C13H10CrO5S in P-1, triclinic
functional: r²SCAN+rVV10
atomic volume: 10.9 Å³/atom

PuLiCl6 in P-31m, trigonal
functional: r²SCAN+rVV10
atomic volume: 26.8 Å³/atom

In2PdPr in I4mm, tetragonal
functional: r²SCAN
atomic volume: 23.2 Å³/atom
experiment: volume 22.60 Å³/atom (diffraction)

C6H14Bi2I8N2O4S2 in P21, monoclinic
functional: r²SCAN+rVV10
atomic volume: 18.8 Å³/atom
experiment: volume 19.12 Å³/atom (296 K, diffraction)

Bi3Pd4 in I4/mmm, tetragonal
functional: r²SCAN
atomic volume: 20.1 Å³/atom

NiBeGe2O6 in C2/c, monoclinic
functional: r²SCAN+U
atomic volume: 10.8 Å³/atom

TiZrSc2N4 in P2/m, monoclinic
functional: r²SCAN
atomic volume: 11.0 Å³/atom

NpYb6O12 in R-3, rhombohedral
functional: r²SCAN+U
atomic volume: 13.4 Å³/atom

BeHgPO4 in Pna21, orthorhombic
functional: r²SCAN
atomic volume: 12.2 Å³/atom

FrCe(SO4)2 in P-3
functional: r²SCAN+U
atomic volume: 19.4 Å³/atom

Tm2SmRb3S6 in C2/m, monoclinic
functional: r²SCAN+rVV10
atomic volume: 26.8 Å³/atom

InCa8 in I4/mmm, tetragonal
functional: r²SCAN
atomic volume: 38.2 Å³/atom

NpNaKSe3 in P21/m, monoclinic
functional: r²SCAN+rVV10
atomic volume: 28.1 Å³/atom

Pt7Rh in Fm-3m, cubic
functional: r²SCAN
atomic volume: 15.1 Å³/atom

CaIn2P2 in R-3m
functional: r²SCAN+rVV10
atomic volume: 24.5 Å³/atom
experiment: CaIn2P2 (P63/mmc): volume 24.39 Å³/atom (90 K, diffraction)

CaLa3Pt2 in Pmc21
functional: r²SCAN
atomic volume: 28.6 Å³/atom

BaPd6Ga12 in R-3m
functional: r²SCAN
atomic volume: 17.5 Å³/atom

Nb8TaTi2 in C2/m, monoclinic
functional: r²SCAN
atomic volume: 17.8 Å³/atom

Tl5U2Br12 in C2/m
functional: r²SCAN+U
atomic volume: 40.6 Å³/atom

bismuth niobate (BiNbO4) in I41/a, tetragonal
functional: r²SCAN
atomic volume: 13.4 Å³/atom
experiment: BiNbO4 (P-1): volume 13.55 Å³/atom (diffraction)

ruthenium tetraboride (RuB4) in Pmmn, orthorhombic
functional: r²SCAN
atomic volume: 8.1 Å³/atom

Sn2Ga3AuCa3 in P-62m, hexagonal
functional: r²SCAN
atomic volume: 23.2 Å³/atom

FeCoAlB2 in Amm2
functional: r²SCAN
atomic volume: 8.9 Å³/atom

AuYSrS3 in Cmcm, orthorhombic
functional: r²SCAN
atomic volume: 22.9 Å³/atom

ScSrGe in P4/nmm, tetragonal
functional: r²SCAN
atomic volume: 27.5 Å³/atom

C2H8I2N4S2 in C2/c, monoclinic
functional: r²SCAN+rVV10
atomic volume: 13.9 Å³/atom
experiment: volume 14.51 Å³/atom (diffraction)

Tl3Ra in P63/mmc, hexagonal
functional: r²SCAN
atomic volume: 35.7 Å³/atom

Ga5RuCo4 in P4/mmm, tetragonal
functional: r²SCAN
atomic volume: 12.1 Å³/atom

YLa4As5 in I4/m, tetragonal
functional: r²SCAN+rVV10
atomic volume: 28.5 Å³/atom

Na2CdNiF6 in P21/c
functional: r²SCAN+U
atomic volume: 12.5 Å³/atom

CrLiK2Se4 in Fddd, orthorhombic
functional: r²SCAN+rVV10
atomic volume: 27.2 Å³/atom

manganese(II) phosphate (Mn3(PO4)2) in P-1, triclinic
functional: r²SCAN+U
atomic volume: 12.1 Å³/atom
experiment: Mn3(PO4)2 (P21/c): volume 12.00 Å³/atom (diffraction)